Computed values

Formula	Symmetry	Case	experiment	Method	Remark	Result
delafossite CuRhO2	-	(11-20)-oriented surface, 7.7 Å thick film	-	r²SCAN	-	surface energy per unit area 1.55 J/m^2
Al2CS	#160	(11-20)-oriented surface, 6.9 Å thick film	-	GGA-PBEsol	-	surface energy per unit area 1.31 J/m^2
Ta2BP	#166	(11-20)-oriented surface, 10.0 Å thick film	-	SevenNet-0 (machine-learned potential)	-	surface energy per unit area 2.38 J/m^2
In3P2As	#119	-	-	PET-OMAD-S (machine-learned potential)	without LO-TO splitting	ω_max(Γ) 314 cm-1
HfNb3Al2C2	P3m1	Ga substituting for Al (next to 6 Al, 3 Hf and 3 Nb), 12.5% Ga	-	GGA-PBE	-	unit cell dimension a 3.153 Å; unit-cell parameter c 14.03 Å; average of the 12 shortest interatomic distances from the doping site 3.040 Å; volumetric strain based on volume per atom 0.002 %
α′-Ag3In	-	-	a = 4.144 Å (diffraction)	GGA-PBE	-	unit cell dimension a 4.234 Å
ZnTe	#44	neutral Te monovacancy, biaxially strained by -3% in the (110) plane, supercell of 32 atoms, tellurium-rich	-	BLYP	doubtful: it includes the strain energy of another functional's geometry	E_form 2.04 eV
ScAl3N4	Pm	-	-	HSE	-	calculated widest band gap in the vicinity of the Fermi level 4.951 eV; calculated electronic gap between occupied and empty levels 4.951 eV
ordered In0.75Ga0.25N	#215	-	-	GGA-PBEsol	-	mass density 6.785 g/cm3; avg. NN distance r_NN 2.042 Å; unit cell dimension a 4.864 Å; mean In–neighbor distance (4 nearest neighbors) 2.154 Å; mean Ga–neighbor distance (4 nearest neighbors) 1.975 Å
ScIn3N4	Pm-3m	neutral N vacancy (next to 6 In), 32-atom cell	-	GGA-PBEsol	-	mean outward NN displacement Δr around the defect 0.011 Å; largest displacement of a host atom 0.011 Å
NaTaO3	R-3	-	NaTaO3 (Pnma): density = 7.127 g/cm³ (single crystal)	GGA-PBE	-	mass density 6.272 g/cm3; avg. NN distance r_NN 2.021 Å; unit cell dimension a 5.382 Å; unit-cell parameter c 15.96 Å; mean Ta–neighbor distance (3 nearest neighbors) 1.928 Å
GaAlSbBi	#160	Ge on the Sb site, 1 of 7 replaced	-	GGA-PBE	doubtful	substitution energy E_sub 0.63 eV
NbTiN2	P3m1	C substituting for N (next to 1 Nb and 3 Ti), 25% C	-	GGA-PBE	-	density of electronic states g(E) within roughly 0.4 eV on either side of the Fermi level 0.657 states/eV per atom
ScGe2SbSe5	#156	free-standing 2D crystal, thickness 1 layer	-	LDA	doubtful	electron affinity (EA) 4.37 eV
In2Hf2O7	#12	(010)-oriented surface, 4.5 Å thick film	-	GGA-PBEsol	-	surface energy per unit area 0.96 J/m^2
Ga3AsSb2	#156	(11-20)-oriented surface, 6.4 Å thick film	-	revPBE	-	electron affinity (EA) 4.28 eV